r2SCAN gives InAlAs₂ [R3m] a calculated electronic band gap of 1.06 eV.

HSE06 gives LiCeF5 [I41/a] a calculated electronic band gap of 4.51 eV.

r2SCAN gives CaCu₄In [F4̄3m] a calculated electronic band gap of 0.00 eV.

HSE06 predicts that In2Se3 [P-3m1] has a calculated electronic band gap of 0.62 eV. In experiments on In2Se3 (alpha, 3R rhombohedral, R3m), the band gap is 1.42 eV (single crystal, UV-vis absorption).

G0W0 with spin-orbit coupling predicts that AlSe [R3m] has a calculated electronic band gap of 2.41 eV.

HSE06 predicts that Ag₂BeSnTe₄ [I4̄] has a calculated electronic band gap of 1.10 eV.

DD-r²SCANH gives scheelite-type ScVO4 [I41/a] a calculated electronic band gap of 4.38 eV. Measurements on ScVO4 (I41/amd) find an optical gap of 3.49 eV (77 K, lowest band of the luminescence excitation spectrum).

HSE06 predicts that K₂NaBP₂ [C2/m] has a calculated electronic band gap of 2.48 eV.

r2SCAN gives MoZn₆ [Fm3̄m] a calculated electronic band gap of 0.00 eV.

HSE06+D3 predicts that Cu2GeTe2Se [Cmc21] has a calculated electronic band gap of 0.60 eV.

HSEsol gives NaSCN (sodium rhodanide) [Pnma] a calculated electronic band gap of 5.33 eV.

HSE06 gives SrP₆N₁₂H₄ [Cmce] a calculated electronic band gap of 6.10 eV.

HSE06 gives karrooite (MgTi2O5) [Cmcm] a calculated electronic band gap of 4.48 eV. Experiment gives MgTi2O5 (Cmcm) a band gap of 3.4 eV (pseudobrookite).

r2SCAN gives ThSc₂Co₉ [R3̄m] a calculated electronic band gap of 0.00 eV.

HSE06 predicts that Ca2BiMnO6 [P21/c] has a calculated electronic band gap of 0.00 eV.

HSE06 gives CaAg₂GeS₄ [P4̄2m] a calculated electronic band gap of 1.89 eV.

r²SCAN+rVV10 gives AgSbTe [C2/m] a calculated electronic band gap of 0.00 eV.

HSE06 gives Sr₂Sn [Pnma] a calculated electronic band gap of 0.59 eV.

G0W0 with spin-orbit coupling gives Mg2ZnTe3 [Cmc21] a calculated electronic band gap of 3.30 eV.

HSE06 predicts that RaNb₂O₆ [C222₁] has a calculated electronic band gap of 4.43 eV.

HSE06 predicts that HgBeS₂ [I4̄2d] has a calculated electronic band gap of 2.53 eV.

vdW-DF3-opt2 predicts that ThMgC [P4/nmm] has a calculated electronic band gap of 0.00 eV.

r2SCAN gives Ca₃YPd₄ [Pm] a calculated electronic band gap of 0.00 eV.

DD-RSH-CAM with spin-orbit coupling gives Ca₂HfO₄ [Pbam] a calculated electronic band gap of 6.98 eV.